Simulation summary

compound	space group	case	functional	remark	result	measured
Ta2O5	Cmmm	-2% biaxial strain in the (100) plane	HSE06@PBE	-	calculated energy gap 3.94 eV	unstrained Ta2O5 (phase not stated): band gap = 4.0 eV
alpha-AlPO$_{4}$	-	-	PBEsol	-	calculated min. direct gap 5.863 eV	-
VS$_{2}$	-	two-dimensional structure	r2SCAN	-	electron affinity (EA) 5.79 eV	-
cubic BaCaYBiO$_{6}$	F$\bar{4}$3m	-	PBE0@PBE	-	calculated energy gap 4.38 eV	-
Sr2CoMnO5	P4/mmm	-1.2% uniaxial strain along [001]	revPBE	-	V/N 12.9 A^3/atom	-
Y2Sc5InN8	P4/mmm	-	PET-MAD-S 1.6 (machine-learned potential)	-	V/N 12.4 A^3/atom	-
hexagonal WMoN$_{2}$	P$\bar{6}$m2	-2.4% biaxial strain in the (0001) plane	PET-OMat-S (machine-learned potential)	-	V/N 9.8 A^3/atom	-
tetragonal Cd$_{4}$HgSe$_{5}$	I$\bar{4}$m2	-	Stillinger-Weber (force field)	-	incompressibility 53 GPa	-
zincblende InN	-	-	PBE+D3(BJ)	-	V/N 16.0 A^3/atom	InN (P63mc): volume = 15.39 Å³/atom (diffraction)
HfTi3Si4	Pmmm	-	PBE	doubtful: it includes the strain energy of another functional's geometry	E$_{form}$ -0.47 eV atom⁻¹	-
SnSc2Te4	-	sheet	HSE03	-	calculated min. direct gap 1.495 eV	-
Pb3ZnSeTe3	R3m	-	PBE	-	E$_{form}$ -0.33 eV atom⁻¹	-